crystal & symmetry & system & functional & result & experiment \\
\hline
WS2 (tungsten disulfide) & P63/mmc & - & HSE06+D3 & average volume per atom 16.8 Å3/atom & volume = 17.68 Å³/atom (diffraction) \\
Ba4Ca2Si6O12(CN2)3N2 & P-1 & - & PBE0 & net spin moment 0.00 μ_B/atom & - \\
CuSc6N4 & I4/mmm & - & r2SCAN & theoretical band gap E_g 0.00 eV & - \\
Al2TeO6 & P42/mnm & gap: G0W0 & r²SCAN with the gap of G0W0@r²SCAN, with independent particles & maximum principal long-wavelength index of refraction 1.84; Wemple–DiDomenico oscillator energy 13.1 eV & - \\
V2NH & P-3m1 & - & r2SCAN & phonon-limited resistivity at 300 K along the most conductive direction (r2SCAN) 18.84 uOhm cm; r2SCAN electrical resistivity anisotropy ratio (max/min) 1.33; phonon-limited resistivity at 77 K from the Ziman formula (r2SCAN) 1.86 uOhm cm; phonon-limited temperature coefficient of resistivity α (r2SCAN, 300 K) 0.431 % per K; τ_Drude (300 K, r2SCAN) 5.7 fs; intraband plasma energy at the r2SCAN level 6.19 eV & - \\
MgSnAsP & Cc & - & r2SCAN & compression modulus 58 GPa & - \\
MnAl3Sb3Se & R3m & - & HSE06 & theoretical direct gap E_g^dir 0.99 eV; density 4.21 g/cm^3; decomposition energy (negative if stable) 22 meV atom⁻¹ & - \\
CaAgVO4 & Pnma & - & HSE06 & theoretical direct gap E_g^dir 3.94 eV; theoretical band gap in the presence of spin-orbit coupling 3.72 eV & - \\
K6InP2 & I4/mcm & - & r²SCAN+rVV10 & theoretical band gap E_g 0.00 eV & - \\
AgHgBeInTe4 & I-4 & - & r2SCAN & shear elastic modulus 18 GPa; Young's modulus E 48 GPa & - \\
Nb3W & Immm & - & Eliashberg theory (on r²SCAN's linear response, with PBEsol's spin-orbit correction) & intrinsic coherence length ξ_0 (r²SCAN, SOC-corrected where applicable) 82 nm; product λ⟨ω²⟩ of EPC constant and mean square phonon frequency in r2SCAN, with any SOC correction 259 meV²; r2SCAN logarithmically averaged phonon energy ħω_log, with the spin-orbit coupling correction if any 14.8 meV & - \\
FeV2O6 & C2/c & - & harmonic phonons (r²SCAN+U, with PBEsol+U's Born charges) & lowest q = 0 optical phonon wavenumber at the r2SCAN+U level (negative for an unstable mode) -920 cm⁻¹; r2SCAN+U wavenumber of the highest optical mode at Γ excluding the non-analytical term 1005 cm⁻¹; lowest phonon frequency at cell-doubling wave vectors (r2SCAN+U, negative if imaginary) -1231 cm⁻¹; largest imaginary phonon frequency (r2SCAN+U, reported as negative, 0 if none) -1231 cm⁻¹; maximum phonon frequency (r2SCAN+U) 1064 cm⁻¹ & - \\